DFT results

[PBEsol] TaP (tantalum phosphide) (space group P63/mmc): phonon-limited resistivity at 300 K = 28 μΩ cm; vs experiment: TaP (I41md): resistivity 77.98 μΩ cm (single crystal, in the basal plane, 300 K, dc transport in a PPMS)
[PET-OMat-S (machine-learned potential)] D022 TiAl3 (remark: without LO-TO splitting): top optical phonon = 340 cm-1
[PBEsol] RuCoSi2 (ruthenium cobalt silicide) (space group P4/mmm), fixed RuCoAl2 cell: bulk modulus = 176 GPa
[PW91] rock-salt TiN (space group Fm-3m): density of states within about 0.4 eV of the Fermi level = 0.404 states/eV per atom
[PBEsol] Mg6BiSb3 (magnesium bismuth antimonide) (space group Cm): volume = 26 Å³/atom
[PBEsol] Hf2WCN2 (space group P3m1): elastic constant C33 = 766.1 GPa, elastic constant C44 = 139.7 GPa, Drude plasma energy (mean over directions) = 3.879 eV, Drude plasma energy (in the basal plane) = 4.549 eV, Drude plasma energy (along c) = 1.936 eV, resistivity times mean free path, ρλ (mean over directions) = 12.03 10⁻¹⁶ Ω m²
[rigid-ion Morse (force field)] K2NiF4-type Ba2SnO4, uniaxially strained by -0.8% along [001]: energy relative to the unstrained cell = 0.521 meV/atom, uniaxial stress, positive in tension = -1.287 GPa
[HSE06@PBE] KLaS2 (potassium lanthanum sulfide) (space group R-3m), at p = 3 GPa: theoretical smallest direct gap = 3.687 eV
[PBEsol] ordered AlAs0.5Sb0.5 (space group P-4m2), at p = 3 GPa: lattice constant a = 4.128 Å, lattice constant c = 5.839 Å, density = 4.182 g/cm³, mean distance to the nearest neighbour = 2.496 Å, shortest distance from Al to its first shell of neighbours = 2.463 Å, longest distance from Al to its first shell of neighbours = 2.597 Å
[PBEsol] LiAg3 (space group Pm-3m) (remark: doubtful: the cell and its end members may not have kept one structure): energy of mixing from Li and Ag in the Fm-3m structure = -130.3 meV/atom
[PBE] AlB2-type ZrB2 (space group P6/mmm) (remark: without LO-TO splitting): top optical phonon = 772 cm-1
[PET-OMAD-S (machine-learned potential)] InBNAs (space group R3m): elastic constant C44 = 42.01 GPa, Poisson's ratio (Hill average) = 0.276, longitudinal speed of sound in a polycrystal = 5.728 km/s, transverse speed of sound in a polycrystal = 3.184 km/s, elastic Debye temperature = 430.2 K
[PBE] Mg2H3F (space group Imma): hole mass (harmonic mean over directions) = 1.164 m_e, energy of mixing from MgF2 and MgH2 in the P42/mnm structure = 19.35 meV/atom
[HSE06@PBE] rock-salt NaBr (space group Fm-3m): theoretical band gap = 5.3 eV; vs experiment: band gap 7.7 eV (single crystal)
[PBE0] K2NiF4-type Sr2TiO4, -1.5% strain along the [001] axis, no transverse cell relaxation: theoretical band gap = 4.2 eV; vs experiment: unstrained Sr2TiO4 (K2MgF4-type layered perovskite, I4/mmm): band gap 3.46 eV (powder, diffuse reflectance spectroscopy)
[PBEsol] TiNi2B (titanium nickel boride) (space group Fm-3m): density of states within about 0.2 eV of the Fermi level = 0.718 states/eV per atom, mean Fermi velocity = 2.567 10⁵ m/s